scandium niobate [Pnc2], niobium-site antimony (Sb_Nb), 1 in 8 by r2SCAN+rVV10 → calculated largest energy gap near the Fermi level 3.732 eV, calculated HOMO-LUMO energy gap ΔEHL 3.732 eV [experimental value: ScNbO4 (P2/c): optical gap 4.8 eV (from a fit with excitons, not a Tauc plot, at room temperature, by diffuse reflectance, on a powder)]
CaCl2-type platinum(IV) oxide, platinum-site germanium (Ge_Pt), 1 in 8 by GW (G0W0@r2SCAN) (remark: doubtful: the step to a band edge, which was taken from another method's bands, may not hold here) → calculated largest energy gap near the Fermi level 1.621 eV, calculated HOMO-LUMO energy gap ΔEHL 1.621 eV [experimental value: PtO2 (P-3m1): band gap 1.8 eV (nanostructure, quoted from Jin et al.)]
silver tricyanomethanide [Ima2], nitrogen-site germanium (Ge_N) (site 1 of 2), 1 in 12 by DFT (LDA) → calculated largest energy gap near the Fermi level 1.886 eV, calculated HOMO-LUMO energy gap ΔEHL 0.000 eV
SrAl2Te4 [I422], neutral aluminum vacancy (V_Al), 28-atom cell by CAM-B3LYP (remark: doubtful) → calculated largest energy gap near the Fermi level 2.223 eV
InAl3B2As6 [P1], boron-site mercury (Hg_B) (site 1 of 2), 1 in 4 by DFT-HSE06 → calculated largest energy gap near the Fermi level 0.653 eV, calculated HOMO-LUMO energy gap ΔEHL 0.000 eV
Na4UO5 [I4/m] by DD-RSH-CAM → calculated largest energy gap near the Fermi level 6.496 eV, calculated HOMO-LUMO energy gap ΔEHL 6.496 eV
CaAl2Te4 [I422] by DFT-PBEsol → calculated largest energy gap near the Fermi level 1.207 eV, calculated HOMO-LUMO energy gap ΔEHL 1.207 eV
stannite Cu2HgGeS4 [I-42m] by r2SCAN+D3(BJ) → calculated largest energy gap near the Fermi level 0.356 eV, calculated HOMO-LUMO energy gap ΔEHL 0.356 eV [experimental value: Cu2HgGeS4 (high-temperature orthorhombic, Pmn21): band gap 1.6 eV]
two-layer pseudowollastonite (calcium metasilicate), silicon-site zinc (Zn_Si) (site 2 of 2), 1 in 6 by DD-r2SCANH (remark: doubtful) → calculated largest energy gap near the Fermi level 5.448 eV
Mg2Zn3S4Se [Cm], neutral S vacancy (site 4 of 4), 30-atom cell by DFT-HSE06 → calculated largest energy gap near the Fermi level 2.559 eV, calculated HOMO-LUMO energy gap ΔEHL 2.559 eV
stannite CCdTS, tin-site lead (Pb_Sn), 1 in 4 by DFT-HSE06 (remark: doubtful) → calculated largest energy gap near the Fermi level 0.580 eV [experimental value: undoped Cu2CdSnS4 (stannite, I-42m): band gap 1.29 eV (direct)]
LaHS2 [P21/m], neutral hydrogen self-interstitial (H_i), 32-atom cell by BEEF-vdW → calculated largest energy gap near the Fermi level 2.383 eV, calculated HOMO-LUMO energy gap ΔEHL 0.000 eV
Cd6SSe2Te3 [Pmm2] by DFT-HSE06 → calculated largest energy gap near the Fermi level 1.317 eV, calculated HOMO-LUMO energy gap ΔEHL 1.317 eV
BaSi4O9 [P-6c2] by evGW0@r2SCAN → calculated largest energy gap near the Fermi level 7.185 eV, calculated HOMO-LUMO energy gap ΔEHL 7.185 eV
In3GaP2Sb2 [P1], Zn substituting for Ga, 1 in 4 by DFT-HSE06 → calculated largest energy gap near the Fermi level 0.251 eV, calculated HOMO-LUMO energy gap ΔEHL 0.000 eV
reidite (zirconium orthosilicate) [I41/a], silicon-site vanadium, 1 in 4 by DD-r2SCANH → calculated largest energy gap near the Fermi level 3.880 eV, calculated HOMO-LUMO energy gap ΔEHL 3.880 eV, total spin moment per cell 1 μB, largest single-site spin moment (m_max) 0.809 μB [experimental value: undoped ZrSiO4 (body-centred tetragonal, I41/amd): band gap 6.5 eV (approximate)]